Calculated properties

B1WC predicts that V2Pt2S3Se5 (P1, no. 1) has a calculated widest gap near the Fermi level of 0.740 eV, a calculated gap between filled and empty levels of 0.740 eV and a largest spin moment on one atom of 1.240 μB. When undoped ZnTe (zincblende, F-43m) is measured, the band gap is 2.3 eV. PBEsol gives Cl substituting for Te in ZnTe (F-43m) (3.7% Cl) a calculated widest gap near the Fermi level of 0.958 eV and a calculated gap between filled and empty levels of 0.000 eV. TASK predicts that MgLu2TiO6 (P21/c) has a calculated widest gap near the Fermi level of 4.244 eV and a calculated gap between filled and empty levels of 4.244 eV. HSEsol predicts that a sodium substitutional on strontium (Na(Sr)) in strontium chromium tantalum oxide (Sr2CrTaO6) (I4/m, no. 87) (1 out of 8) (remark: not the ground state) has a calculated widest gap near the Fermi level of 3.244 eV, a calculated gap between filled and empty levels of 0.000 eV, a net spin moment of the cell of 11 μB and a largest spin moment on one atom of 2.401 μB. HISS predicts that Cr substituting for Ge in HfGeO4 (I41/a) (1 in 4) has a calculated widest gap near the Fermi level of 4.709 eV, a calculated gap between filled and empty levels of 4.709 eV, a net spin moment of the cell of 2 μB and a largest spin moment on one atom of 1.686 μB. PBE0+SOC gives a selenium substitutional on sulfur (Se(S)) (next to 6 Pb) in lead tin sulfide (Pb3Sn2S5) (C2/m, no. 12) (1 out of 15) (remark: doubtful: the cells may differ in a second way, such as a distortion that only some of them made, so their differences needn't come from the stated change) a calculated widest gap near the Fermi level of 0.632 eV and a calculated gap between filled and empty levels of 0.632 eV. Experiment gives undoped Sn2TiO4 (P42/mbc) a band gap of 1.5 eV (powder, surface photovoltage spectroscopy). HSE06 predicts that a lutetium substitutional on titanium (Lu(Ti)) in tin titanium oxide (Sn2TiO4) (P4_2/mbc, no. 135) (1 out of 4) has a calculated widest gap near the Fermi level of 1.732 eV and a calculated gap between filled and empty levels of 0.000 eV. GW (G₀W₀@r²SCAN) gives As substituting for Se (next to 2 Mg and 2 Zn) in Mg3Zn3S4Se2 (Cm) (1 in 6) (remark: doubtful) a calculated widest gap near the Fermi level of 1.624 eV.